| Formula | Space group | System | observed | Functional | Remark | Result |
|---|---|---|---|---|---|---|
| UIr3B2 | P6/mmm, hexagonal | - | - | OFR2 | - | DOS near E_F (about ±0.2 eV) 0.748 states/eV per atom; DOS spin polarization near E_F 65.58 %; maximum local spin moment 2.014 Bohr magnetons |
| C7H5F2NO | P21 | at 4 GPa | - | rVV10 | - | lowest zone-center optical phonon frequency (negative if imaginary) 76.73 cm-1 |
| Hf2CoMg | F-43m, cubic | - | - | WC | - | theoretical energy band gap 0.00 eV |
| SrO | P63/mmc, hexagonal | - | SrO (rocksalt, Fm-3m): band gap 6.1 eV (powder, O K-edge XES and XAS) | r²SCAN | - | theoretical energy band gap 3.49 eV |
| TaPd2Au | I4/mmm, tetragonal | on the lattice of TaPd2Cu | - | HISS | - | stiffness matrix element C13 285.4 GPa; stiffness matrix element C33 452.1 GPa; stiffness matrix element C44 164.0 GPa; Poisson's ratio (Voigt–Reuss–Hill average) 0.352; longitudinal sound velocity v_l (polycrystalline) 5.327 km s⁻¹; v_t (polycrystal) 2.543 km s⁻¹ |
| B2 CoFe | - | +1.5% biaxial strain in the (110) plane | CoFe (Pm-3m): net moment 2.42 μB/atom (at room temperature, by vibrating sample magnetometry, on an annealed powder) | LDA+SOC | - | magnetization M 2.18 μB per atom |
| TiAgAl3 | P3m1, trigonal | at 20 GPa | - | HSE06 | - | DOS near E_F (about ±0.2 eV) 0.393 states/eV per atom |
| C34H44 | P-1, triclinic | at 1 GPa | - | HISS | - | CBM effective mass 3.24 mₑ |
| InAl6P2As5 | Imm2, orthorhombic | on the lattice of GaAl6P2As5 | - | PBEsol | doubtful | CBM effective mass 0.35 mₑ |
| ZrBi | P213, cubic | - | - | PBEsol | without LO-TO splitting | maximum zone-center phonon frequency (no LO-TO splitting) 186 cm-1 |
| bcc Cr | - | +1% biaxial strain in the (001) plane | - | OFR2 | - | DOS near E_F (about ±0.2 eV) 0.665 states/eV per atom; average Fermi velocity 5.362 10⁵ m/s; strain energy E_s 3.981 meV per atom; average in-plane normal stress (+ tensile, − compressive) 5.792 GPa |
| Zr2TiCo3Cu6 | Fmmm, orthorhombic | +1.6% biaxial strain in the (001) plane | - | EAM (force field) | doubtful: it relaxed to a cell whose proportions differ from the given one's by over 8% | average volume per atom 13.6 Å^3/atom |
| KInS2 | Pna21 | -1% biaxial strain in the (100) plane | - | r²SCAN | - | strain energy E_s 1.358 meV per atom; average in-plane normal stress (+ tensile, − compressive) -0.717 GPa |
| tetragonal YSi2 | - | +1% biaxial strain in the (110) plane | unstrained YSi2 (phase not stated): band gap 0 eV (metallic, no gap) | HSE06 | - | theoretical energy band gap 0.00 eV |
| ZrPtSe2Te2 | P-3m1, trigonal | - | - | HSE06 | doubtful: it includes the strain energy of another functional's geometry | heat of formation -0.75 eV per atom |
| Ti4CdAg | Pmmn, orthorhombic | - | - | PBEsol | without LO-TO splitting | maximum zone-center phonon frequency (no LO-TO splitting) 280 cm-1 |
| SnS2 | P21/c, monoclinic | - | SnS2 (berndtite (beta), P-3m1): density 4.46 g/cm³ | r2SCAN+rVV10 | - | mass density 3.409 g/cm3; ⟨d_NN⟩ 2.404 Å; a 7.192 Å; unit cell dimension b 17.32 Å; cell length c 11.44 Å; angle between the a and c axes of the conventional cell 91.61 degrees |
| Li4ZrS4 | I-42m, tetragonal | - | - | HSE06 | - | strong-absorption onset (α = 10 μm⁻¹) 4.490 eV; reflectivity at 589 nm 12.90 %; index of refraction at 589 nm 2.121; extinction coefficient k at 589 nm 0.000; index of refraction at 193 nm 2.110; extinction coefficient k at 193 nm 1.115 |
| PbScAuSe3 | P21/m | - | - | rSCAN | doubtful: it includes the strain energy of another functional's geometry | heat of formation -0.98 eV per atom |
| NiCo3 | P4/nmm, tetragonal | - | - | PET-OMat-S (machine-learned potential) | - | heat of formation 0.01 eV per atom |
| Ag2CuNTe4 | I-4, tetragonal | - | - | r²SCAN | - | average volume per atom 25.4 Å^3/atom |
| Sn3Ge12Pb | P3m1, trigonal | - | - | SCAN+rVV10 | - | average volume per atom 25.6 Å^3/atom |
| Sc3NbCo4 | P4/mmm, tetragonal | - | - | r²SCAN | - | heat of formation -0.30 eV per atom |
| Zr2Pt3S5Se5 | P3m1, trigonal | - | - | sX-LDA | - | theoretical energy band gap 0.22 eV |